Calculated properties

r2SCAN predicts that Hg2CdTeSSe in P21, no. 4 has a highest zone-centre vibration of the computed cell of 261.9 cm⁻¹ and an energy of mixing from CdHg2S2Se and CdHg2Te2Se in the Cmc21 structure of 6.276 meV/atom.
r2SCAN predicts that YAlSi in P4/nmm, No. 129 has a phonon-limited resistivity at 300 K of 41.6 μΩ cm.
r2SCAN gives Cs<sub>2</sub>AuCl in Cmcm, No. 63 (+1.2% biaxial strain in the (001) plane) an energy relative to the unstrained cell of 0.786 meV/atom and a mean in-plane stress, positive in tension of 0.246 GPa.
r2SCAN gives Na<sub>2</sub>CdSnS<sub>4</sub> in I-4, No. 82 (+2.25% shear strain between [110] and [001]) a static dielectric constant of 7.3.
HSE06 gives BaCu<sub>2</sub>Al in R-3m, No. 166 (+1.5% uniaxial strain along [0001]) a calculated band gap of 0.00 eV.
PET-OMAD-S (machine-learned potential) predicts that RbCsMgBrCl<sub>3</sub> in I4mm, No. 107 (+3% biaxial strain in the (001) plane, other dimensions held) (remark: without LO-TO splitting) has a highest zone-center phonon frequency of 285 cm-1.
PBEsol predicts that TaNi in P4/nmm, No. 129 (on the lattice of TaPd) has a density of states within about 0.2 eV of the Fermi level of 0.599 states/eV per atom, a mean Fermi velocity of 3.991 10⁵ m/s, a Drude plasma energy (mean over directions) of 4.335 eV, a Drude plasma energy (in the basal plane) of 4.689 eV, a Drude plasma energy (along c) of 3.523 eV and a resistivity times mean free path, ρλ (mean over directions) of 11.56 10⁻¹⁶ Ω m².
HSE06 predicts that Sr<sub>2</sub>Mg<sub>4</sub>Bi<sub>3</sub>Sb in Amm2, No. 38 has a density of 5.546 g/cm³, a mean distance to the nearest neighbour of 3.061 Å, a lattice constant a of 6.418 Å, a lattice constant b of 6.419 Å, a lattice constant c of 14.84 Å and a mean distance from Bi to its 4 nearest neighbours of 2.947 Å.
r2SCAN predicts that Hf2IrPd in I4/mmm has a calculated band gap of 0.00 eV.
r2SCAN+D3(BJ) gives copper(II) oxide in P3<sub>2</sub>21, No. 154 a volume of 9.2 Å³/atom. Experiment gives CuO (C2/c) a volume of 10.13 Å³/atom (diffraction).
MS-PBEl predicts that HfV<sub>2</sub>Al<sub>4</sub> in I4/mmm, No. 139 has a formation energy of -0.34 eV/atom.
r2SCAN predicts that ordered CdS<sub>0.25</sub>Se<sub>0.5</sub>Te<sub>0.25</sub> in R3m, No. 160 (+1% biaxial strain in the (10-10) plane) has an energy relative to the unstrained cell of 1.295 meV/atom and a mean in-plane stress, positive in tension of 0.701 GPa.